Calculated properties

| Crystal | Space group | Case | Theory | Remark | Result | experiment |
|---|---|---|---|---|---|---|
| NiCoRuSi₆ | Imm2 | - | PET-OMat-S (machine-learned potential) | - | G_H 43.43 GPa; isotropic Young's modulus in the Voigt–Reuss–Hill (VRH) scheme 119.7 GPa; VRH Poisson's ratio 0.378; longitudinal wave velocity of the polycrystalline aggregate 6.545 km/s; polycrystalline shear wave velocity 2.899 km/s; Debye temperature from elastic constants 405.9 K | - |
| CdSiO₃ | Cm | - | GW (G0W0 from PBE) | - | computed band gap 2.2 eV | CdSiO3 (P21/c): band gap 5.1 eV (powder, 10 K, synchrotron UV-VUV luminescence excitation edge) |
| WTaS₄ | Cm | nanosheet, 1 monolayer | rev-vdW-DF2 | - | work function Φ 5.9 eV | - |
| ZrSc2N3 | Immm | - | PET-OMat-S (machine-learned potential) | - | G_H 153.9 GPa; isotropic Young's modulus in the Voigt–Reuss–Hill (VRH) scheme 370.7 GPa; Γ-point frequency of the computational cell's topmost phonon branch 539.2 cm^-1; alloy formation enthalpy from the Fm3̄m parent compounds ZrN and ScN -46.30 meV atom⁻¹; VRH Poisson's ratio 0.204; longitudinal wave velocity of the polycrystalline aggregate 8.862 km/s | - |
| Ir2NiSi6 | Immm | (100) surface, 5.9 Å film | RPBE | - | work function Φ 4.6 eV | - |
| Al₆Te₃Se₂S | - | nanosheet | WC | doubtful | ionization energy 5.1 eV | - |
| Ga₈CaBa | Cmmm | - | DFT (PBE) | - | mean atomic volume 22 Å³/atom | - |
| LiTi2O4 | I41/amd | Ag substituting for Li, 1 in 4 | DFT (LDA) | doubtful: it includes the strain energy of another functional's geometry | substitutional energy 4.5 eV | - |
| 4Ha-NbSe₂ | - | nanosheet, 2-layer slab | PBE+D3(BJ) | - | work function Φ 5.6 eV | NbSe2 (P63/mmc): work function 5.9 eV |
| Al₄Cu₂CoIr | Cmm2 | neutral Al vacancy (site 3 of 3), 32-atom supercell, referenced to the pure elements | optB88-vdW | doubtful: it includes the strain energy of another functional's geometry | defect formation energy 2.5 eV | - |
| wurtzite AlSb(112̄0) slab | - | d_slab = 13.1 Å | HSE06@PBE | - | computed band gap 1.6 eV | bulk AlSb (F-43m): band gap 1.6 eV (300 K) |
| Ga₅In₂AlAs₈ | I4̄m2 | - | DFT (PBEsol) | - | mean atomic volume 24 Å³/atom | - |